## tetragonal MgSnO<sub>2</sub> (#99)
HSE06@PBE results
calculated band gap: 2.2 eV

## rock-salt CsCl (Fm-3m)
rSCAN results
calculated smallest direct gap: 5.363 eV
experimental value: CsCl (CsCl type, Pm-3m): band gap 8.3 eV (mostly low-temperature values)

## orthorhombic BC<sub>2</sub>N (#25)
LAK results
calculated band gap: 2.4 eV
experimental value: BC2N (phase not stated): band gap 2.0 eV

## PdNi3Ge4 (Pm)
r²SCAN results
density of states within about 0.2 eV of the Fermi level: 0.274 states/eV per atom

## MoVS3Se (P3m1), -3.6% biaxial strain in the (0001) plane
LDA results
net moment: 0.0 μB per atom

## tetragonal Mg<sub>2</sub>CdSnO<sub>4</sub> (#99)
rev-vdW-DF2 results
volume: 14 Å³ per atom

## trigonal InGaSbAs (#156)
PET-MAD-S 1.6 (machine-learned potential) results
energy of formation: -0.3 eV per atom

## monoclinic WHf<sub>2</sub>SnS<sub>8</sub> (#12)
PBE results
mean distance from the Hf site to its 6 nearest neighbours: 2.550 Å

## monoclinic Pb<sub>3</sub>SnTi<sub>2</sub>O<sub>9</sub> (#8)
LDA results
lattice constant a: 9.797 Å
lattice constant b: 5.554 Å
lattice constant c: 6.842 Å
density: 8.743 g/cm³
mean distance to the nearest neighbour: 2.014 Å
β of the conventional cell: 90.99 °

## cubic Al<sub>4</sub>SbAs<sub>3</sub> (#215), (001)-plane biaxial strain: +0.75%
PBEsol results
energy relative to the unstrained cell: 0.807 meV/atom
mean in-plane stress, positive in tension: 0.723 GPa

## tetragonal YAl<sub>7</sub>N<sub>8</sub> (#123)
HSE06@PBE results
calculated band gap: 1.7 eV

## orthorhombic AlB<sub>3</sub>N<sub>4</sub> (#44), P = 3 GPa
PBE+D3(BJ) results
lattice constant a: 2.628 Å
lattice constant b: 12.35 Å
lattice constant c: 4.694 Å
density: 2.517 g/cm³
mean distance to the nearest neighbour: 1.495 Å
shortest distance from Al to its first shell of neighbours: 1.657 Å

## wurtzite indium(III) arsenide, -1% strain applied along the [1-100] axis
PBE results
remark: without LO-TO splitting
top optical phonon: 203 cm⁻¹
experimental value: InAs (P63mc): highest zone-centre phonon 217.2 cm⁻¹ (nanostructure, 78 K, Raman scattering)

## rhombohedral InGaSe<sub>2</sub> (#160), P = 4 GPa
SevenNet-0+D3(BJ) (machine-learned potential) results
volume: 25 Å³ per atom

## tetragonal BaSrZrSnO<sub>6</sub> (#131)
r²SCAN results
volume: 14 Å³ per atom

## cubic rubidium sulphide, (001) plane strained biaxially by -3%, remaining dimensions unchanged
HSE06@PBE results
calculated band gap: 3.0 eV

## tetragonal Co<sub>4</sub>NiAl<sub>5</sub> (#83)
SevenNet-0 (machine-learned potential) results
shear modulus (Hill average): 68.68 GPa
Young's modulus (Hill average): 183.0 GPa
elastic constant C11: 273.0 GPa
elastic constant C12: 118.4 GPa
elastic constant C13: 155.2 GPa
elastic constant C33: 234.3 GPa

## SnGeSe2 (Pmc21), +1% uniaxial strain along [100]
rev-vdW-DF2 results
remark: doubtful: the k-points may have missed a band edge, or a crossing of bands
mean electron mass: 0.22 electron masses

## rhombohedral MgAl<sub>4</sub> (#166)
PET-OMat-S (machine-learned potential) results
energy of formation: 0.0 eV per atom

## tetragonal Zn<sub>2</sub>SeTe (#115), +2% strain applied along the [110] axis
PET-MAD-S 1.6+D3(BJ) (machine-learned potential) results
lowest optical phonon at the zone centre (negative if imaginary): 66.56 cm⁻¹

## YFe2B2 (I4/mmm)
PBE results
net moment: 0.3 μB per atom

## tetragonal Pb<sub>2</sub>ZrTiO<sub>6</sub> (PZT 50/50) (#99)
r²SCAN results
remark: doubtful: it includes the strain energy of another functional's geometry
energy of formation: -2.7 eV per atom

## trigonal SnSiC<sub>2</sub> (#156)
SCAN results
remark: doubtful: it includes the strain energy of another functional's geometry
energy of formation: 1.0 eV per atom

## monoclinic Au<sub>3</sub>CuSn<sub>4</sub> (#10), (010)-plane biaxial strain: -2.4%
r²SCAN results
longest distance from Sn to its first shell of neighbours: 2.943 Å
strain normal to the (010) plane: 2.900 %

## cubic Sc<sub>3</sub>InN<sub>4</sub> (#221)
PET-MAD-S 1.6 (machine-learned potential) results
shear modulus (Hill average): 144.0 GPa
Young's modulus (Hill average): 347.4 GPa
elastic constant C11: 367.3 GPa
elastic constant C12: 111.8 GPa
elastic constant C44: 156.0 GPa

## TlLaMoO5 (P4/nmm), at 3 GPa
PBEsol results
volume: 16 Å³ per atom

## Pb2HfTiO6 (Pmm2)
rVV10+U results
remark: doubtful
hole mass (harmonic mean over directions): 0.546 m_e

## trigonal MgZnSe<sub>2</sub> (#156), (0001)-plane biaxial strain: +1.6%
PET-OMAD-S+D3(BJ) (machine-learned potential) results
volume: 24 Å³ per atom

## rhombohedral GaAlO<sub>3</sub> (#161), (0001)-plane biaxial strain: -2%
PBE results
lattice constant a: 4.841 Å
lattice constant c: 13.51 Å
density: 5.259 g/cm³
mean distance to the nearest neighbour: 1.881 Å
shortest distance from O to its first shell of neighbours: 1.872 Å
longest distance from O to its first shell of neighbours: 2.097 Å

## EuRe2BSi (Cmcm)
PBE+U results
net moment: 1.4 μB per atom

## orthorhombic Rb<sub>2</sub>Zn<sub>3</sub>GeAs<sub>4</sub> (#21)
PBEsol results
longest distance from Zn to its first shell of neighbours: 2.878 Å

## cristobalite-type boron arsenate, (001)-plane biaxial strain: +3%
PBEsol results
lattice constant a: 4.658 Å
lattice constant c: 6.645 Å
density: 3.449 g/cm³
mean distance to the nearest neighbour: 1.517 Å
shortest distance from B to its first shell of neighbours: 1.476 Å
longest distance from B to its first shell of neighbours: 1.476 Å
experimental value: unstrained BAsO4 (tetragonal, I-4): a = 4.467, c = 6.79 Å, density 3.64 g/cm³ (298 K)